crystal  symmetry  case  method  remark  result  experiment
Pd₄CdSc  F4̄3m  -  optB88-vdW  -  DOS within ~0.2 eV of EF 0.408 states/eV per atom  -
NiAl  Imma  -  GAM  doubtful: it relaxed to a cell whose proportions differ from the given one's by over 8%  average volume per atom 12.2 Å^3/atom  NiAl (Pm-3m): volume = 11.96 Å³/atom (diffraction)
Cu4HgO5  I4/m  -  MACE-MPA-0 (machine-learned potential)  -  lowest optical-branch frequency at the BZ center (negative for an imaginary mode) -117.0 1/cm  -
Al5BN6  P31m  +2% uniaxial strain along [0001]  HSE  -  calculated direct band gap 5.974 eV  -
CoAsO₄  C2/m  at 6 GPa  rVV10  -  average volume per atom 9.8 Å^3/atom  -
CuSeO₃ (copper selenite)  P1̄  at 2 GPa  r2SCAN+D3(BJ)  not the ground state  calculated electronic band gap 0.91 eV  CuSeO3 (phase not stated) at ambient pressure: band gap = 3.9 eV
VRu3  P63/mmc  -  WC  -  DOS within ~0.2 eV of EF 1.367 states/eV per atom  -
Sn₂Ru₃Nb₂  R3m  -  HSE  -  calculated direct band gap 1.423 eV; mh* (harmonic average over directions) 0.472 mₑ  -
BaPtZn2Si  I4mm  -  GGA-PBEsol  -  DOS within ~0.2 eV of EF 0.428 states/eV per atom; Hill shear modulus 30.68 GPa; E_VRH 81.58 GPa; elastic stiffness c11 123.7 GPa; elastic stiffness c12 35.67 GPa; elastic stiffness c13 70.94 GPa  -
Ta4ON  I-4m2  -  SevenNet-l3i5 (machine-learned potential)  -  formation energy from the elements -0.90 eV atom⁻¹  -
SnSe₂ (tin diselenide)  R3m  -  vdW-DF2  doubtful: it relaxed to a cell whose proportions differ from the given one's by over 8%; without LO-TO splitting  highest phonon wavenumber at q = 0 (without LO–TO splitting) 153 1/cm  -
ZrMoS4  Pmmn  +1.2% uniaxial strain along [100]  HSE06+D3(BJ)  -  average volume per atom 18.8 Å^3/atom  -
GeSSe  I2₁2₁2₁  -  GGA-PBEsol  -  formation energy from the elements -0.28 eV atom⁻¹  -
CaSb₂S₄  R3̄m  -  BEEF-vdW  -  formation energy from the elements -0.83 eV atom⁻¹  -
ordered Hf₀.₂₅Zr₀.₇₅Au₂  Immm  -  rVV10  -  DOS within ~0.4 eV of EF 0.515 states/eV per atom  -
hexagonal InGaO3  P63/mmc  +1.6% biaxial strain in the (11-20) plane  CAM-B3LYP  -  calculated direct band gap 6.448 eV  unstrained InGaO3 (β-Ga2O3 type, C2/m): band gap = 3.3 eV (approximate)
CaKI₂Br  P1  (001) biaxial strain, ε = +3%  GGA-PBEsol  -  calculated direct band gap 3.905 eV  -
ZnMg₂S₃  Cc  -  HSE  -  S-site bond length averaged over the 4 nearest neighbours 2.419 Å  -
PtIr₂Ti₃  P4/mmm  (001) biaxial strain, ε = -2.4%  mBEEF  -  DOS within ~0.2 eV of EF 0.888 states/eV per atom; E_strained − E_unstrained 25.20 meV/atom; mean in-plane stress σ∥ (positive = tensile) -10.20 GPa  -
Pb₂Y  Cmcm  +1.5% (100) biaxial strain, out-of-plane dimension fixed  GGA-PBEsol  -  DOS within ~0.2 eV of EF 0.499 states/eV per atom; E_strained − E_unstrained 4.880 meV/atom; mean in-plane stress σ∥ (positive = tensile) 1.824 GPa  -
ordered Si₀.₅Ge₀.₅  P6̄m2  -  GFN1-xTB (tight binding)  without LO-TO splitting  highest phonon wavenumber at q = 0 (without LO–TO splitting) 371 1/cm  Si0.5Ge0.5 (diamond-type random alloy, Fd-3m): highest zone-centre phonon = 490 cm⁻¹ (film, 300 K, Raman scattering)
GeSi10C  P3m1  -3% biaxial strain in the (0001) plane  SOGGA  -  lowest optical-branch frequency at the BZ center (negative for an imaginary mode) 59.33 1/cm  -
AuAsO4  I-4  -  HSE  -  calculated direct band gap 3.911 eV; mh* (harmonic average over directions) 3.389 mₑ  -
ordered W₀.₅Mo₀.₅Ru  Pmmm  -  LAK  -  calculated electronic band gap 0.00 eV  -
NaLiCa2SbP  Pm  -  GGA-PBEsol  -  electron effective mass m* 0.38 mₑ  -
Ir₄Ru  R3̄m  -  SevenNet-l3i5 (machine-learned potential)  -  elastic stiffness c44 107.4 GPa; Poisson's ratio (Voigt–Reuss–Hill average) 0.344; longitudinal wave speed cL in a polycrystal 5.064 km/s; polycrystalline shear wave velocity 2.471 km/s; θD from the mean sound velocity 339.7 K  -
WNbGe  P6̄2m  -  revTPSS  doubtful: it includes the strain energy of another functional's geometry  formation energy from the elements -0.30 eV atom⁻¹  -
Cd3Se2Te  Pmm2  on the lattice of Hg3Se2Te  HSE  -  calculated direct band gap 1.298 eV  -
ordered W₀.₅Mo₀.₅O₂  R3m  -  vdW-DF-C09  -  formation energy from the elements -2.17 eV atom⁻¹  -
InTaS₂  P6̄m2  -1.2% uniaxial deformation along [0001]  LDA (VWN)  -  DOS within ~0.2 eV of EF 0.329 states/eV per atom; Fermi velocity averaged over the Fermi surface 4.937 10⁵ m/s  -
NbLiTeO₆  R3  -  GGA-PBEsol  -  elastic stiffness c13 78.67 GPa; elastic stiffness c33 256.6 GPa; elastic stiffness c44 122.0 GPa; Poisson's ratio (Voigt–Reuss–Hill average) 0.167; longitudinal wave speed cL in a polycrystal 6.750 km/s; polycrystalline shear wave velocity 4.268 km/s  -
Sc₃As₂S  Immm  at 10 GPa  r²SCAN  -  lowest optical-branch frequency at the BZ center (negative for an imaginary mode) 121.9 1/cm  -